| Crystal | Symmetry | Case | Theory | Remark | Result | measured |
|---|---|---|---|---|---|---|
| α-quartz SiO<sub>2</sub> | P3<sub>2</sub>21 | +0.8% equibiaxial strain in (0001) | LDA | - | lattice constant a 4.891 angstrom; cell parameter along the c axis 5.341 angstrom; ρ 2.706 g/cc; average nearest-neighbor distance 1.603 angstrom; minimum first-shell distance around O 1.603 angstrom; maximum distance from O to its first-shell neighbors 1.608 angstrom | unstrained SiO2 (quartz, P3121): a = 4.913, c = 5.405 Å (298 K); unstrained SiO2 (β-quartz (low-temperature, trigonal), P3121): density 2.65 g/cm³ (298 K) |
| Cu<sub>3</sub>Pd<sub>3</sub>CoMn | Pmm2 | - | SevenNet-l3i5 (machine-learned potential) | - | Hill-averaged shear modulus G<sub>H</sub> 43.95 GPa; Young's modulus (Voigt–Reuss–Hill average) 119.3 GPa; ν<sub>H</sub> 0.357; polycrystalline longitudinal elastic wave velocity v<sub>l</sub> 4.567 km s⁻¹; transverse acoustic velocity v<sub>T</sub> in polycrystalline form 2.153 km s⁻¹; Debye temperature from elastic constants 301.8 K | - |
| ZnHgCd<sub>3</sub>Se<sub>5</sub> | P1 | Cm atomic arrangement with 33% mixed pairs | PBEsol | - | atomic volume 27.0 Å³ per atom | - |
| Zr2V3W4Mo | Cmm2 | - | MACE-MPA-0 (machine-learned potential) | - | Hill-averaged shear modulus G<sub>H</sub> 72.33 GPa; Young's modulus (Voigt–Reuss–Hill average) 197.7 GPa; ν<sub>H</sub> 0.366; polycrystalline longitudinal elastic wave velocity v<sub>l</sub> 5.395 km s⁻¹; transverse acoustic velocity v<sub>T</sub> in polycrystalline form 2.478 km s⁻¹; Debye temperature from elastic constants 326.9 K | - |
| ScLiS<sub>2</sub> | R-3m | -3% equibiaxial strain in (0001) | PBE | - | energy difference ΔE with respect to the unstrained lattice 16.35 meV/atom; average in-plane normal stress (+ tensile, − compressive) -5.060 GPa | - |
| Sn<sub>2</sub>GeSeTe<sub>2</sub> | P3m1 | - | PBE | - | lattice constant a 4.338 angstrom; cell parameter along the c axis 11.01 angstrom; ρ 5.961 g/cc; average nearest-neighbor distance 2.948 angstrom | - |
| PBr<sub>3</sub> | P6<sub>3</sub> | - | r2SCAN+D3(BJ) | - | atomic volume 33.4 Å³ per atom | - |
| Ru<sub>2</sub>SrBaO<sub>6</sub> | P4/mmm | - | RPBE | - | total magnetic moment per atom 0.36 μB/atom | - |
| NbTaO<sub>5</sub> | Pmm2 | -2% equibiaxial strain in (100) | PBE | - | theoretical min. direct gap 2.519 eV | - |
| Pt<sub>4</sub>GeSi<sub>3</sub> | Pm | - | r2SCAN+rVV10 | - | density of states N(E) averaged over approximately E<sub>F</sub> ± 0.2 eV 0.215 states/eV per atom | - |
| antiperovskite Sr3NSb | Pm-3m | - | LDA | - | minimum optical phonon frequency ω<sub>min</sub> at the Γ point (imaginary modes negative) 79.99 cm-1 | - |
| VGa3 | Pm-3n | - | r2SCAN+rVV10 | not the ground state | total magnetic moment per atom 0.73 μB/atom | - |
| CoCu<sub>4</sub>O<sub>3</sub> | Ima2 | - | PBE+U | - | atomic volume 13.6 Å³ per atom | - |
| Mo<sub>2</sub>HfSrP<sub>6</sub> | Pma2 | +0.5% equibiaxial strain in (001) | PBE | - | density of states N(E) averaged over approximately E<sub>F</sub> ± 0.4 eV 0.407 states/eV per atom | - |
| Ni<sub>8</sub>GeSi<sub>7</sub> | Cm | -1.6% equibiaxial strain in (001) | BLYP | - | density of states N(E) averaged over approximately E<sub>F</sub> ± 0.4 eV 0.275 states/eV per atom | - |
| Ba<sub>6</sub>SiGeO<sub>10</sub> | I-42m | +1% equibiaxial strain in (110) | r²SCAN | doubtful | hole effective mass m<sub>h</sub>* harmonically averaged over directions 1.221 m_e | - |
| δ-GaSe | P6<sub>3</sub>mc | - | PBE+D3(BJ) | - | hole effective mass m<sub>h</sub>* harmonically averaged over directions 0.210 m_e | GaSe (P63mc): hole mass 2.16 m_e (film, 1 layer, in the basal plane, room-temperature ARPES) |
| AlGa<sub>2</sub>N<sub>3</sub> | Cc | -2% equibiaxial strain in (001) | PBE | - | hole effective mass m<sub>h</sub>* harmonically averaged over directions 0.491 m_e; energy difference ΔE with respect to the unstrained lattice 12.91 meV/atom; average in-plane normal stress (+ tensile, − compressive) -9.281 GPa | - |
| SbTe<sub>4</sub> | P4/mcc | - | PBE | doubtful | density of states N(E) averaged over approximately E<sub>F</sub> ± 0.2 eV 0.347 states/eV per atom | - |
| Cu<sub>3</sub>PS<sub>4</sub> | P2<sub>1</sub> | - | PET-OMAD-S (machine-learned potential) | - | heat of formation -0.22 eV/atom | - |
| AlBSb2 | P-3m1 | - | PBE+D3(BJ) | - | ρ 5.343 g/cc; average nearest-neighbor distance 2.287 angstrom; lattice constant a 3.676 angstrom; cell parameter along the c axis 14.94 angstrom; average distance from the Sb site to its 3 nearest neighbors 2.485 angstrom | - |
| Cu<sub>5</sub>Co<sub>3</sub>Ru<sub>2</sub> | P-6m2 | - | PBE | - | atomic volume 12.1 Å³ per atom | - |
| PdPtCo<sub>2</sub>Si<sub>2</sub> | P-4m2 | +4.5% [001] uniaxial strain, lateral dimensions fixed | r²SCAN | - | density of states N(E) averaged over approximately E<sub>F</sub> ± 0.2 eV 0.523 states/eV per atom | - |
| In2AsSb | P3m1 | - | HSEsol | - | theoretical band gap 0.00 eV | InAs0.50Sb0.50 (alloy, zinc blende, F-43m): band gap 0.11 eV (film, 5 K, magneto-infrared transmission) |